{"formula": "BiIrOS2", "sg": "C2/m", "xc": "r²SCAN+D4", "cell volume per atom [Å³/atom]": 16.7}
{"formula": "Cs2NaTlF6 (cesium sodium thallium fluoride)", "sg": "Fm-3m", "xc": "r²SCAN, from the elastic constants", "longitudinal sound velocity v_l (polycrystalline average) [km/s]": 3.49, "v_t (polycrystal) [km/s]": 1.95, "θ_D from the elastic constants C_ij [K]": 245}
{"formula": "CdPa2O6 (cadmium protactinium oxide)", "sg": "I41/amd", "xc": "r2SCAN", "density ρ [g/cm³]": 7.10, "cohesive energy [eV/atom]": 6.60}
{"formula": "Hg2OI", "sg": "C2/c", "xc": "HSE06", "theoretical minimum direct band gap [eV]": 1.79}
{"formula": "Hf4Ta5C5N4", "sg": "I4/mmm", "xc": "r2SCAN", "magnetization M [μ_B/atom]": 0.00}
{"formula": "RhP2", "sg": "Pa-3", "xc": "PBE", "density ρ [g/cm³]": 5.92, "energy relative to competing phases [meV/atom]": 154, "cohesive energy [eV/atom]": 4.76, "density of states at the Fermi energy [per eV per atom]": 0.65, "lab value": "RhP2 (arsenopyrite, P21/c): density 6.12 g/cm³ (298 K)"}
{"formula": "cotunnite-type strontium hydride", "sg": "Pnma", "xc": "HSEsol", "formation energy [eV/atom]": -0.65, "lab value": "formation enthalpy -42.3 kcal/mol (distorted PbCl2 type)"}
{"formula": "Rb2VF6 (rubidium vanadium fluoride)", "sg": "I4/mmm", "xc": "r²SCAN+U", "remark": "the magnetic order is undecided", "magnetization M [μ_B/atom]": 0.11}
{"formula": "Tl2NiCoCl6 (thallium nickel cobalt chloride)", "sg": "P2/m", "xc": "r²SCAN+U+rVV10", "magnetization M [μ_B/atom]": 0.00}
{"formula": "KB3H3", "sg": "Fm-3m", "xc": "r2SCAN", "theoretical minimum direct band gap [eV]": 5.32}
{"formula": "Li4BiSe2I3", "sg": "R-3m", "xc": "r²SCAN+D4", "cell volume per atom [Å³/atom]": 25.4}
{"formula": "Al17Mo4S32 (aluminum molybdenum sulfide)", "sg": "P-4m2", "xc": "r2SCAN", "cell volume per atom [Å³/atom]": 18.4}
{"formula": "Li2ZnF4 (lithium zinc fluoride)", "sg": "Imma", "xc": "r2SCAN", "formation energy [eV/atom]": -2.91}
{"formula": "LuTaO4", "sg": "Cmc21", "xc": "HSE06", "theoretical minimum direct band gap [eV]": 5.49, "density ρ [g/cm³]": 8.88, "energy relative to competing phases [meV/atom]": 93, "lab value": "LuTaO4 (phase not stated): density 9.75 g/cm³"}
{"formula": "intermetallic CaLaAu2Pb2", "sg": "P-4m2", "xc": "r2SCAN", "magnetization M [μ_B/atom]": 0.00}
{"formula": "Ca2Fe2O5", "sg": "P4mm", "xc": "r²SCAN+U", "cell volume per atom [Å³/atom]": 12.2, "lab value": "Ca2Fe2O5 (Pnma): volume 12.40 Å³/atom (diffraction)"}